Crystal	Space group	Method	Volume [Å³/atom]	experiment
Ca4HfN4	Cmcm, no. 63	r2SCAN	17	-
elpasolite K2NaCoF6	-	r2SCAN+rVV10	13	-
CsCuO	P21/c, no. 14	r2SCAN+U	24	CsCuO (Ama2): volume = 25.60 Å³/atom (diffraction)
CuWTe2Cl	P3m1, no. 156	HSE06+D3	21	-
Zn4In15GaO4N16	P1, no. 1	r2SCAN+rVV10	15	-
post-aragonite barium carbonate	-	HSE06	14	BaCO3 (Pnma): volume = 15.23 Å³/atom (diffraction)
AgAuZn2	P4/mmm, no. 123	r2SCAN	16	AgAuZn2 (Fm-3m): volume = 15.60 Å³/atom (diffraction)
TlInF6	P21/m, no. 11	r2SCAN	12	-
Bi2CdSe4	Fd-3m, no. 227	r2SCAN	31	-
Mn2CoB2	Cmmm, no. 65	r2SCAN	9	-
Ca2ZrTiO6	P21/c, no. 14	r2SCAN	12	-
InGaSe3	P3m1, no. 156	r2SCAN+rVV10	25	-
TaWO4	Cmmm	r2SCAN+U	12	-
Lu3O4F	C2, no. 5	r2SCAN	14	-
B3 beryllium telluride	-	r2SCAN	23	-
Na4PoO5	P-1, no. 2	r2SCAN	13	-